WRh2Cu (I4/mmm) | r2SCAN | average volume per atom 13.6 Å³ per atom
PdV2S4 (P-1) | r2SCAN | average volume per atom 17.3 Å³ per atom
Ni3Zn2Sb (P-3m1) | r2SCAN | average volume per atom 12.9 Å³ per atom
TmPt2B (P6222) | r2SCAN | average volume per atom 15.9 Å³ per atom
NaCoPuCl6 (P-31c) | r2SCAN+U | average volume per atom 26.1 Å³ per atom
Na2AgPdF6 (P1) | r2SCAN | average volume per atom 14.2 Å³ per atom
BaMg2AuZn (I4mm) | r2SCAN | average volume per atom 25.5 Å³ per atom
Sb4Te2Se (R-3m) | r2SCAN+rVV10 | average volume per atom 31.0 Å³ per atom
Cs3SrMn2Br9 (P-3m1) | r2SCAN+U+rVV10 | average volume per atom 34.0 Å³ per atom
C12H15ClN4O8 (P-1) | r2SCAN+rVV10 | average volume per atom 8.9 Å³ per atom
RbCaCdF6 (Imma) | r2SCAN | average volume per atom 16.9 Å³ per atom
SrRh2Sn4 (Pnma) | r2SCAN | average volume per atom 21.8 Å³ per atom
gadolinium barium copper oxide (Ba2GdCu3O7) (Pmmm) | r2SCAN | average volume per atom 13.4 Å³ per atom
Pu2Si2O7 (C2/m) | r2SCAN+U | average volume per atom 14.1 Å³ per atom
RbTlCdBr4 (P21/m) | r2SCAN+rVV10 | average volume per atom 35.3 Å³ per atom
Ni2PdSe2 (I4/mmm) | r2SCAN | average volume per atom 15.7 Å³ per atom
Sr2CdPuO6 (P21/c) | r2SCAN+U | average volume per atom 14.8 Å³ per atom
LiSrSi2 (Pnma) | r2SCAN | average volume per atom 22.3 Å³ per atom
SrAg2TeSe (P3m1) | r2SCAN+rVV10 | average volume per atom 26.6 Å³ per atom
La2Cu2O5 (P42/m) | r2SCAN+U | average volume per atom 13.6 Å³ per atom [lab value: La2Cu2O5 (Pbam): volume 12.44 Å³/atom (10 K, diffraction)]
BaGa2As2 (P2/m) | r2SCAN+rVV10 | average volume per atom 25.6 Å³ per atom [lab value: BaGa2As2 (P21/c): volume 25.62 Å³/atom (200 K, diffraction)]
BeZrTe (Cmmm) | r2SCAN+rVV10 | average volume per atom 22.3 Å³ per atom
RaHf(BO3)2 (R-3c) | r2SCAN | average volume per atom 13.4 Å³ per atom
CrCo3 (Pmmn) | r2SCAN | average volume per atom 11.1 Å³ per atom
copper nickel tin sulfide (Cu2NiSnS4) (P1) | r2SCAN | average volume per atom 19.2 Å³ per atom
Np2SnF11 (Ibam) | r2SCAN+U | average volume per atom 16.1 Å³ per atom
Ca3MgNi8 (R3m) | r2SCAN | average volume per atom 14.5 Å³ per atom
Sr2YTe3 (C2/m) | r2SCAN+rVV10 | average volume per atom 33.6 Å³ per atom
Ni3RhGe4 (Pm) | r2SCAN | average volume per atom 13.8 Å³ per atom
Pr2Ta3O8Se2 (Pnnm) | r2SCAN | average volume per atom 15.1 Å³ per atom
NbCo3B2 (P6/mmm) | r2SCAN | average volume per atom 9.7 Å³ per atom
NdEuCuS3 (Pnma) | r2SCAN | average volume per atom 21.3 Å³ per atom